Calculated properties

- Ga4SnO7 (No. 31): DFT (r2SCAN) (remark: without LO-TO splitting) highest zone-center phonon 834 cm⁻¹
- C6H3F3 (No. 15): r2SCAN+rVV10 (remark: has imaginary modes; without LO-TO splitting) highest zone-center phonon 3223 cm⁻¹
- Zr5Ga3 (No. 193): DFT (r2SCAN) (remark: without LO-TO splitting) highest zone-center phonon 244 cm⁻¹
- ZnAl2Te3Se (No. 1): r2SCAN+rVV10 (remark: without LO-TO splitting) highest zone-center phonon 350 cm⁻¹
- Mg2Pt3O8 (No. 166): DFT (r2SCAN) (remark: without LO-TO splitting) highest zone-center phonon 630 cm⁻¹
- Sb3O4Cl (No. 13): DFT (r2SCAN) (remark: without LO-TO splitting) highest zone-center phonon 754 cm⁻¹
- pseudobrookite iron(III) titanate: r2SCAN+U (remark: without LO-TO splitting) highest zone-center phonon 784 cm⁻¹
- lithium azide (LiN3) (No. 12): DFT (r2SCAN) (remark: without LO-TO splitting) highest zone-center phonon 2215 cm⁻¹; vs experiment: highest zone-centre phonon 2092 cm⁻¹ (infrared-active asymmetric azide stretch)
- ZnMnSe2 (No. 156): DFT (r2SCAN) (remark: without LO-TO splitting) highest zone-center phonon 223 cm⁻¹
- VMoO5 (Cm): r2SCAN+U (remark: without LO-TO splitting) highest zone-center phonon 951 cm⁻¹
- InVO4 (C2/m): DFT (r2SCAN) (remark: has imaginary modes; without LO-TO splitting) highest zone-center phonon 937 cm⁻¹; vs experiment: InVO4 (Cmcm): highest zone-centre phonon 918 cm⁻¹ (Raman)
- cubic spinel zinc orthogermanate (No. 227): DFT (r2SCAN) (remark: without LO-TO splitting) highest zone-center phonon 753 cm⁻¹; vs experiment: Zn2GeO4 (R-3): highest zone-centre phonon 802 cm⁻¹ (micro-Raman)
- Li2CaTa2O7 (No. 63): DFT (r2SCAN) (remark: has imaginary modes; without LO-TO splitting) highest zone-center phonon 929 cm⁻¹
- K2SrCr2O8 (R-3m): DFT (r2SCAN) (remark: has imaginary modes; without LO-TO splitting) highest zone-center phonon 966 cm⁻¹
- Ba3Ho4O9 (No. 155): DFT (r2SCAN) (remark: without LO-TO splitting) highest zone-center phonon 679 cm⁻¹
- FeP3O11 (C2/c): r2SCAN+U (remark: without LO-TO splitting) highest zone-center phonon 1355 cm⁻¹
- orthorhombic Ga2Se3 (Imm2): r2SCAN+rVV10 (remark: without LO-TO splitting) highest zone-center phonon 283 cm⁻¹
- MnOSe (No. 62): r2SCAN+rVV10 (remark: without LO-TO splitting) highest zone-center phonon 532 cm⁻¹
- Y6CoBr10 (No. 2): r2SCAN+rVV10 (remark: without LO-TO splitting) highest zone-center phonon 260 cm⁻¹
- TlTbP2Se6 (No. 4): r2SCAN+rVV10 (remark: without LO-TO splitting) highest zone-center phonon 504 cm⁻¹
- SrPb2O2Se (No. 11): DFT (r2SCAN) (remark: without LO-TO splitting) highest zone-center phonon 522 cm⁻¹
- V5S6 (No. 163): DFT (r2SCAN) (remark: without LO-TO splitting) highest zone-center phonon 361 cm⁻¹
- Ba7Sn(BO3)6 (R-3): DFT (r2SCAN) (remark: without LO-TO splitting) highest zone-center phonon 1316 cm⁻¹
- Sr3CoSb2O9 (No. 12): r2SCAN+U (remark: has imaginary modes; without LO-TO splitting) highest zone-center phonon 767 cm⁻¹
- PbBi2S4 (No. 62): r2SCAN+rVV10 (remark: without LO-TO splitting) highest zone-center phonon 297 cm⁻¹
- SrPt4P6 (C2/c): DFT (r2SCAN) (remark: without LO-TO splitting) highest zone-center phonon 490 cm⁻¹
- Mg31ZnO32 (Pm-3m): DFT (r2SCAN) (remark: without LO-TO splitting) highest zone-center phonon 631 cm⁻¹
- ZnPdPt2O6 (No. 65): DFT (r2SCAN) (remark: without LO-TO splitting) highest zone-center phonon 732 cm⁻¹
- Pt3Si4 (C2/m): DFT (r2SCAN) (remark: has imaginary modes; without LO-TO splitting) highest zone-center phonon 375 cm⁻¹
- CuFeV4O12 (C2): r2SCAN+U (remark: without LO-TO splitting) highest zone-center phonon 944 cm⁻¹
- Na2PtTeO6 (P-31c): DFT (r2SCAN) (remark: without LO-TO splitting) highest zone-center phonon 668 cm⁻¹
- double perovskite Ba2TmNbO6: DFT (r2SCAN) (remark: has imaginary modes; without LO-TO splitting) highest zone-center phonon 811 cm⁻¹